First-principles data

formula	symmetry	system	method	remark	result	measured
AgPd2V	No. 123	-	GGA-PBEsol	-	energy of formation -0.18 eV/atom	-
AlPd5	No. 123	-	r2SCAN meta-GGA	-	density of states within about 0.2 eV of the Fermi level 1.095 states/eV per atom; Drude plasma energy (mean over directions) 5.399 eV; Drude plasma energy (in the basal plane) 5.731 eV; Drude plasma energy (along c) 4.662 eV; resistivity times mean free path, ρλ (mean over directions) 8.297 10⁻¹⁶ Ω m²; resistivity times mean free path, ρλ (in the basal plane) 7.062 10⁻¹⁶ Ω m²	-
AlInSb2	No. 160	-	RS-DDH	-	calculated smallest direct gap 0.862 eV	-
AgAlCa2S4	No. 121	-	GGA-PBEsol	-	hole mass (harmonic mean over directions) 1.815 m_e; shear modulus (Hill average) 4.95 GPa; Young's modulus (Hill average) 14.40 GPa; elastic constant C11 57.47 GPa; elastic constant C12 49.87 GPa; elastic constant C13 47.84 GPa	-
Y2Ir2Cu	Immm	-	HSE06 hybrid DFT	-	bulk modulus 126 GPa	-
ILi6O5P	No. 216	-	SevenNet-l3i5 (machine-learned potential)	-	bulk modulus 55 GPa	-
NbIrPb	F-43m	-	r2SCAN meta-GGA	-	mean electron mass 0.27 m_e	-
Ca3S8SnSr3	No. 166	-1.5% uniaxial strain along [11-20]	r2SCAN+D3(BJ)-ATM	-	energy relative to the unstrained cell 1.380 meV/atom; uniaxial stress, positive in tension -1.139 GPa	-
zincblende MgSe	-	+0.8% biaxial strain in the (001) plane	HSE06 hybrid DFT	-	calculated smallest direct gap 3.588 eV	unstrained MgSe (zinc blende, F-43m): band gap 4.05 eV (300 K)
scheelite-type CaO4W	-	+0.75% shear strain between [001] and [110]	DD-r2SCANH	doubtful: the cell may not be fully relaxed	calculated smallest direct gap 7.022 eV	-
Ti8In	I4/mmm	-	r2SCAN meta-GGA	-	energy of formation -0.07 eV/atom	-
AgIn5S4Se4	No. 111	-	MS2	-	calculated smallest direct gap 0.799 eV	-
HfIrNbTa	No. 216	-	WC	-	density of states within about 0.2 eV of the Fermi level 0.799 states/eV per atom; mean Fermi velocity 3.524 10⁵ m/s	-
AlInO6SnSr	No. 146	-	r2SCAN meta-GGA	-	static permittivity 11.8	-
Ga2InN3	No. 156	-1.2% biaxial strain in the (0001) plane	GFN1-xTB (tight binding)	-	volume 14.0 Å³/atom	-
S2Zr	No. 166	+3% biaxial strain in the (0001) plane	r2SCAN+D3(BJ)	-	lattice constant a 3.784 Å; lattice constant c 17.54 Å; density 3.558 g/cm³; mean distance to the nearest neighbour 2.587 Å; shortest distance from S to its first shell of neighbours 2.587 Å; longest distance from S to its first shell of neighbours 2.587 Å	unstrained S2Zr (P-3m1): density 3.81 g/cm³
Ti3C2P	P63/mmc	-	HSE06 hybrid DFT	-	lowest optical phonon at the zone centre (negative if imaginary) 122.8 cm⁻¹	-
CoGe2Hf	No. 129	+1.5% biaxial strain in the (110) plane	HSE06 hybrid DFT	without LO-TO splitting	top optical phonon 321 cm-1	-
LuAuSi	P63/mmc	-	WC	doubtful	density of states within about 0.2 eV of the Fermi level 0.353 states/eV per atom	-
Ga3InP4	No. 156	on the lattice of InGa3As4	HSE12	-	calculated smallest direct gap 1.515 eV	-
B2LaRuZn	No. 119	-	mBEEF	-	energy of formation -0.11 eV/atom	-
CH2N4	No. 1	-	rVV10	doubtful	lattice constant a 3.587 Å; lattice constant b 4.650 Å	a = 3.725, b = 4.773, c = 4.936 Å (293 K, X-ray diffraction, on the paper's own axes)
Fe3Ni2	No. 12	-	r2SCAN meta-GGA	-	lowest optical phonon at the zone centre (negative if imaginary) 106.5 cm⁻¹	-
GaHfPt6	No. 123	-	HSE06 hybrid DFT	-	density of states within about 0.2 eV of the Fermi level 0.408 states/eV per atom	-
coesite (SiO2)	C2/c	+1% biaxial strain in the (010) plane	GGA-PBEsol	-	volume 11.8 Å³/atom	unstrained SiO2 (C2/c): volume 11.39 Å³/atom (diffraction)
BrINbS2	No. 2	-	r2SCAN+D3(BJ)	without LO-TO splitting	top optical phonon 593 cm-1	-
Hf2S3Se3Sn	No. 146	-	r2SCAN+rVV10	-	mean electron mass 0.55 m_e	-
GaN2SiTa4	No. 187	-	PET-OMat-S (machine-learned potential)	-	lowest optical phonon at the zone centre (negative if imaginary) 61.63 cm⁻¹	-
Al2BGaN4	No. 121	-2% biaxial strain in the (001) plane	GGA-PBEsol	-	volume 9.2 Å³/atom	-
Be3S2Se2Zn	No. 160	-3% biaxial strain in the (0001) plane	GGA-PBEsol	-	energy relative to the unstrained cell 17.63 meV/atom; mean in-plane stress, positive in tension -5.883 GPa	-
Cu2GaTi	No. 216	-	HSE06 hybrid DFT	without LO-TO splitting	top optical phonon 278 cm-1	-
InAl2P2As	P3m1	-	MVS	-	mean electron mass 0.34 m_e	-